DFT results

Compound	Symmetry	Case	Method	Result	experiment
PbSnTe₂	Pmma	neutral Pb-on-Te antisite defect (next to 4 Pb and 2 Sn), 32-atom simulation cell, with respect to the elemental phases	PET-OMat-S (machine-learned potential)	formation energy E_f 1.69 eV	-
YCu₄	Fmmm	Zr replacing Y, site fraction 1/6	r2SCAN	density of electronic states g(E) within roughly 0.4 eV on either side of the Fermi level 0.445 states/eV per atom	-
La₂NiGa₆	Fm3̄m	(110) slab, slab thickness = 6.2 Å	PBEsol	work function 3.92 eV	-
Hf₂VSnS₈	P2/m	sheet, layer count 1	HSE06+D3(BJ)	largest single-site spin moment (m_max) 1.077 μ_B	-
SrVSi₂O₇	P2₁/m	In replacing vanadium, site fraction 1/4	PBEsol+U	net magnetic moment of the simulation cell (spin only) 2 μ_B; largest single-site spin moment (m_max) 0.804 μ_B	-
Cs₃AgF₄	Immm	neutral missing Cs atom (6-fold site), 32-atom simulation cell, with respect to the elemental phases	r2SCAN+D3(BJ)-ATM	formation energy E_f 4.17 eV	-
Al2WO6	P-31m	-	HSE06	calculated largest energy gap near the Fermi level 3.317 eV; calculated highest occupied to lowest unoccupied eigenvalue gap 3.317 eV	-
CaFe₃O₅	Cmcm	-	HLE17	density of electronic states g(E) within roughly 0.4 eV on either side of the Fermi level 0.337 states/eV per atom; degree of spin polarisation around EF -99.44 %; largest single-site spin moment (m_max) 3.925 μ_B	ordered moment = 4.124 μB (for Fe, 5 K, neutron powder diffraction)